## tantalum manganese iron phosphide Ta₈MnFeP₂ (No. 89), 1 + 1 superlattice
DFT-LDA results
remark: doubtful: it includes the strain energy of another functional's geometry
formation energy: -0.4 eV per atom

## intermetallic HfTiInAl (No. 99)
GGA-PBEsol results
formation energy: -0.3 eV per atom

## tungsten dioxide (No. 62)
GGA-PBEsol results
formation energy: -1.8 eV per atom
experiment: WO2 (P21/c): formation enthalpy = -589.5 kJ/mol (298.15 K)

## CuPdTe₂Se₂ (No. 3), 2 + 2 superlattice
r²SCAN results
formation energy: -0.2 eV per atom

## Pt6AgAu (P4/mmm), 3 + 3 superlattice
TM results
remark: doubtful: it includes the strain energy of another functional's geometry
formation energy: 0.0 eV per atom

## monoclinic barium bismuthate (No. 12)
GGA-PBEsol results
formation energy: -1.9 eV per atom

## intermetallic Pd₂Ga₃ (No. 164)
PET-OMat-S (machine-learned potential) results
formation energy: -0.5 eV per atom

## Ga₂ZnSe₂S₂ (No. 111), 2 + 2 superlattice
DFT-LDA results
remark: doubtful: it includes the strain energy of another functional's geometry
formation energy: -0.7 eV per atom

## FeCo2Al (Fm-3m)
RPA@PBEsol results
remark: doubtful: it includes the strain energy of another functional's geometry
formation energy: -0.3 eV per atom
experiment: FeCo2Al (alloy, Pm-3m): formation enthalpy = -90 kJ/mol (298 K, high-temperature direct synthesis calorimetry)

## Au₂Ni₂ZrHfSi₄ (No. 115), 2 + 2 superlattice
HSE results
formation energy: -0.5 eV per atom

## chalcopyrite copper indium diselenide (No. 122)
r2SCAN+D3(BJ) results
remark: doubtful: it includes the strain energy of another functional's geometry
formation energy: -0.5 eV per atom
experiment: formation enthalpy = -200 kJ/mol

## barium tin lead oxide Ba₂SnPbO₆ (No. 123), 1 + 1 superlattice
SevenNet-l3i5 (machine-learned potential) results
formation energy: -1.9 eV per atom

## LaZrCo2Ge2 (P-3m1)
r²SCAN results
formation energy: -0.6 eV per atom

## TiRhCu2Ni2 (Imm2), 1 + 1 superlattice
optB88-vdW results
formation energy: -0.2 eV per atom

## PNBr2 (Cmc21)
r2SCAN+D3(BJ) results
formation energy: -0.6 eV per atom

## intermetallic Ti₆HfAl (No. 164), 2 + 2 superlattice
r²SCAN results
formation energy: -0.1 eV per atom

## gadolinium indate (No. 156), 1 + 1 superlattice
r²SCAN results
formation energy: -2.7 eV per atom

## InAuGeSe₂S₂ (No. 81), 2 + 2 superlattice
r²SCAN results
remark: doubtful: it includes the strain energy of another functional's geometry
formation energy: -0.4 eV per atom

## Ca2Al4SnGe (Cmmm)
DFT-LDA results
remark: doubtful: it includes the strain energy of another functional's geometry
formation energy: -0.3 eV per atom

## hafnium nickel gold silicide HfNiAuSi₂ (No. 119)
GGA-PBEsol results
formation energy: -0.5 eV per atom

## Ba2CuAs (Fm-3m)
RPA@r2SCAN results
formation energy: -0.7 eV per atom

## Ta2Nb2C3 (R3m), 4 + 4 superlattice
r2SCAN+SOC results
remark: doubtful: it includes the strain energy of another functional's geometry
formation energy: -0.7 eV per atom

## intermetallic Cr₄Mn₆AlIn (No. 123), 1 + 1 superlattice
MS2 results
remark: doubtful: it includes the strain energy of another functional's geometry
formation energy: 0.0 eV per atom

## intermetallic MgTaPtAu (No. 99), 3 + 3 superlattice
r²SCAN results
formation energy: -0.5 eV per atom